Formula; Space group; Case; Method; Remark; Result; measured
NaIrS2; No. 164; neutral Li_i center, 36-atom supercell, referenced to the pure elements; optPBE-vdW; -; ΔE_f 0.61 eV; -
Ti3PdNi2; No. 123; (101)-oriented surface, 10.8 Å thick; rMS-RPBEl; -; work function 4.03 eV; -
SrRuP; P4/nmm; (100) surface, 8.0 Å film; PBEsol; -; density of states within about 0.2 eV of the Fermi energy 0.839 states/eV per atom; -
zincblende CdSe; No. 216; Be_Cd center, 1-in-16 replacement; HSE06; -; "calculated width of the largest electronic gap close to E_F 1.587 eV; calculated energy of the lowest unoccupied state relative to the highest occupied state 1.587 eV"; undoped CdSe (zincblende, F-43m): band gap 1.7 eV (300 K)
cubic La2O3; Ia-3; Pb substituting for La (site 1 of 2), 1 in 16; SevenNet-0 (machine-learned potential); -; substitution energy 6.47 eV; -
RuO2; No. 12; -; LDA; doubtful: it includes the strain energy of another functional's geometry; formation energy from the elements -1.35 eV/atom; RuO2 (P42/mnm): formation enthalpy -305.1 kJ/mol, or -1.054 eV/atom (298 K, Kubaschewski thermochemical tables)
AgAl5; No. 164; (10-10)-oriented surface, 5.0 Å thick; r2SCAN; -; "average nearest-neighbor distance 2.576 Å; separation of the film's two opposite outermost atomic planes 3.110 Å; closest atom–atom distance 2.531 Å"; -
MgZnGa; No. 187; In_Zn center, 1-in-12 replacement; HISS; -; density of states within about 0.4 eV of the Fermi energy 0.238 states/eV per atom; -
HgMg2S2Se; No. 8; -; WC; -; average volume per atom 25.1 A^3/atom; -
NbMo8; No. 139; (110)-oriented surface, 13.3 Å thick; HSE06; -; density of states within about 0.2 eV of the Fermi energy 0.538 states/eV per atom; -
CoPt3Ni2; No. 12; (100)-oriented surface, 12.9 Å thick; LDA; doubtful: it includes the strain energy of another functional's geometry; surface energy γ 2.44 J/m²; -
Co2Se3; -; (0001) film, about 10 Å thick, with Mn for the outermost Co; PBEsol; -; net spin moment 0.25 μB per atom; -
RuCoAl2; No. 25; -; HISS; -; density of states within about 0.4 eV of the Fermi energy 0.263 states/eV per atom; -
CoNiCuAl3; No. 99; Fe_Ni center, 1-in-4 replacement; r2SCAN+rVV10; doubtful: it includes the strain energy of another functional's geometry; substitution energy 0.89 eV; -
Y3Rh2In; P4/mmm; (110) surface, 9.5 Å film; PBEsol; -; surface energy γ 1.18 J/m²; -
CsY2Br7; Cmmm; -; LAK; -; calculated bandgap 3.48 eV; -
Ta6Cr5Mn; No. 71; -; PBEsol; -; bulk elastic modulus 242 GPa; -
ordered Hf0.5Zr0.5Ir2Zn; No. 123; neutral v_Ir center, 32-atom supercell, referenced to the pure elements; BEEF-vdW; doubtful: it includes the strain energy of another functional's geometry; ΔE_f 1.50 eV; -
pyrite-type PbO2; -; (110)-oriented surface, 5.7 Å thick; WC; doubtful: it includes the strain energy of another functional's geometry; surface energy γ 1.01 J/m²; -
Mn2Ga2Ge; No. 164; -; HSE06; -; net spin moment 1.12 μB per atom; -
CoAl2Si2; No. 12; (010)-oriented surface, 7.3 Å thick; HISS; -; work function 4.86 eV; -
LaPtSn2; No. 11; -; HSE06; -; density of states within about 0.4 eV of the Fermi energy 0.299 states/eV per atom; -
Y2Rh3PdIn2; No. 156; neutral Pd_Rh center (next to 3 In, 1 Pd, 3 Rh and 4 Y), 32-atom supercell; HSE06; -; density of states within about 0.4 eV of the Fermi energy 0.442 states/eV per atom; -
Ta6GaSb; Pm-3; Mo substituting for Ta, 1 in 24; r2SCAN; -; "a 5.214 Å; doped-site bond distance d_avg, averaged over the 14 nearest neighbours 3.020 Å; relative change in volume per atom -0.526 %"; -
Ti6CN2O3; No. 2; neutral C_N center, 36-atom supercell; r2SCAN; -; density of states within about 0.4 eV of the Fermi energy 0.402 states/eV per atom; -
CdZn3Te4; P-4m2; neutral Zn-on-Cd antisite, 32-atom cell; PBEsol0; -; "calculated width of the largest electronic gap close to E_F 2.461 eV; calculated energy of the lowest unoccupied state relative to the highest occupied state 2.461 eV"; -
Co2CuAl3; No. 123; (110)-oriented surface, 6.0 Å thick; r2SCAN; -; work function 4.87 eV; -
Al; -; (10-11) film, about 11 Å thick, with In for the outermost Al; PBEsol; -; work function 4.04 eV; -
MgRhIn2; No. 63; (001)-oriented surface, 16.8 Å thick; MS-PBEl; doubtful: it includes the strain energy of another functional's geometry; surface energy γ 1.01 J/m²; -
Cr3Pd; No. 223; -; HSE06; -; formation energy from the elements 1.18 eV/atom; -
ordered InP0.75Sb0.25; No. 160; neutral P_Sb center, 32-atom supercell; HISS; -; "calculated width of the largest electronic gap close to E_F 0.455 eV; calculated energy of the lowest unoccupied state relative to the highest occupied state 0.455 eV"; -
D024 ZrPt3; -; -; r2SCAN; -; "a 5.688 Å; lattice parameter c 9.296 Å; mass density 17.25 g/cm³; average nearest-neighbor distance 2.818 Å; closest atom–atom distance 2.784 Å"; a = 5.624, c = 9.213 Å (D0_24)